compound	space group	case	theory	remark	result	lab value
B1 AlN	-	-	r²SCAN	-	bulk elastic modulus 278 GPa	bulk modulus = 295 GPa (powder, diamond anvil cell equation of state)
InAl5P6	Cm	-	PET-OMAD-S (machine-learned potential)	-	heat of formation -0.50 eV/atom	-
BaAlSi	P-6m2, no. 187	(0001) in-plane biaxial strain of -1.5%, no out-of-plane cell relaxation	GGA-PBEsol	-	lowest zone-centre optic mode frequency (negative when imaginary) 114.0 cm⁻¹	-
α-Sn2P2O7	-	(001) biaxial strain, ε = +1.5%	LDA	-	calculated direct band gap 3.424 eV	-
La3ReO8	Cmcm	-	MACE-MPA-0 (machine-learned potential)	-	volume per atom 14.4 Å³/atom	La3ReO8 (P21/m): volume = 13.90 Å³/atom (diffraction)
HfReS2Se2	P-6m2, no. 187	-	r²SCAN	-	D(E) averaged from about 0.2 eV below to about 0.2 eV above EF 0.384 states/eV per atom	-
Ta2Pt2SSe7	Pm, no. 6	(001) biaxial strain, ε = +1.5%	PBE+D3(BJ)	-	D(E) averaged from about 0.4 eV below to about 0.4 eV above EF 0.362 states/eV per atom; strain energy Es 4.147 meV atom⁻¹; average in-plane stress (tensile positive) 2.192 GPa	-
IrCo2NiAl4	Pmm2, no. 25	-	GGA-PBEsol	-	heat of formation -0.70 eV/atom	-
MgCdZn2Te4	Pm, no. 6	-	GGA-PBE	-	ρ 4.997 g cm⁻³; mean nearest-neighbour (NN) spacing 2.714 Å; cell length a 6.362 Å; b-axis lattice constant 4.493 Å; c 9.044 Å; interaxial angle β in the conventional cell 90.03 °	-
Ta3VC4	Pmmm, no. 47	at the lattice parameters of Ta3NbC4	r²SCAN	-	D(E) averaged from about 0.2 eV below to about 0.2 eV above EF 0.406 states/eV per atom	-
CsCl-type CuZr	-	(111) biaxial strain, ε = +1%	r²SCAN	doubtful: the average over energy may be far from the value at the Fermi level itself, and can even change the other way	D(E) averaged from about 0.2 eV below to about 0.2 eV above EF 1.380 states/eV per atom	-
Pd3Co3Si2	Pmmm, no. 47	-	BLYP	-	D(E) averaged from about 0.2 eV below to about 0.2 eV above EF 0.935 states/eV per atom; spin polarization P close to the Fermi level -81.33 %; maximum local spin moment 1.621 μ_B	-